Simulation summary

1. CdMnTe₂ (R3m): PBE (remark: not the ground state) volumetric mass density 5.147 g cm⁻³, average nearest-neighbor distance 2.772 Å, a-axis length 4.602 Å, length of lattice vector c 22.30 Å, shortest interatomic distance involving Cd 2.854 Å
2. HfWGa6 (C2/m): PBE volumetric mass density 9.886 g cm⁻³, average nearest-neighbor distance 2.709 Å, a-axis length 9.609 Å, length of lattice vector b 3.864 Å, length of lattice vector c 7.695 Å, ∠(a, c) of the conventional cell 113.4 °
3. alpha-F₂Pb: rev-vdW-DF2 volumetric mass density 8.441 g cm⁻³, average nearest-neighbor distance 2.455 Å, a-axis length 6.454 Å, length of lattice vector b 3.893 Å, length of lattice vector c 7.680 Å, average Pb-site bond length (2 nearest neighbors) 2.458 Å [experiment: density = 8240 kg/m³, or 8.24 g/cm³ (orthorhombic, 298 K), a = 6.427, b = 3.891, c = 7.636 Å (diffraction, on the paper's own axes)]
4. ZnSnN2 (Ima2): PBE volumetric mass density 6.287 g cm⁻³, average nearest-neighbor distance 2.063 Å, a-axis length 6.818 Å, length of lattice vector b 6.800 Å, length of lattice vector c 9.667 Å
5. Al₃Ga₂N₃Sb₂ (R3m): PBE volumetric mass density 4.881 g cm⁻³, average nearest-neighbor distance 2.113 Å, a-axis length 3.137 Å, length of lattice vector c 60.58 Å, average N-site bond length (4 nearest neighbors) 1.936 Å
6. Hg₃Sb₂ (Pn-3m): PBE volumetric mass density 8.476 g cm⁻³, average nearest-neighbor distance 2.996 Å, a-axis length 6.919 Å, average Sb-site bond length (6 nearest neighbors) 2.996 Å
7. body-centered cubic Nb: PBE volumetric mass density 8.518 g cm⁻³, average nearest-neighbor distance 2.865 Å, a-axis length 3.309 Å, average Nb-site bond length (8 nearest neighbors) 2.865 Å [experiment: density = 8.6 g/cm³ (fibre), a = 3.29 Å (bcc)]
8. CsCl-type RuV: PBEsol volumetric mass density 9.627 g cm⁻³, average nearest-neighbor distance 2.573 Å, a-axis length 2.971 Å, average Ru-site bond length (8 nearest neighbors) 2.573 Å [experiment: a = 3 Å (diffraction)]
9. HfN₃RuTi (P3m1): PBEsol volumetric mass density 10.17 g cm⁻³, average nearest-neighbor distance 2.141 Å, a-axis length 3.175 Å, length of lattice vector c 6.909 Å, average Ru-site bond length (6 nearest neighbors) 2.111 Å
10. RhCo (R-3m): PBE volumetric mass density 10.48 g cm⁻³, average nearest-neighbor distance 2.611 Å, a-axis length 2.643 Å, length of lattice vector c 12.71 Å, shortest interatomic distance involving Rh 2.611 Å
11. BaBiPt (P2₁3): PBEsol volumetric mass density 9.523 g cm⁻³, average nearest-neighbor distance 2.885 Å, a-axis length 7.228 Å, average Bi-site bond length (3 nearest neighbors) 2.696 Å
12. Ga4TeSeS2 (Amm2): r2SCAN volumetric mass density 4.781 g cm⁻³, average nearest-neighbor distance 2.490 Å, a-axis length 6.245 Å, length of lattice vector b 11.23 Å, length of lattice vector c 10.88 Å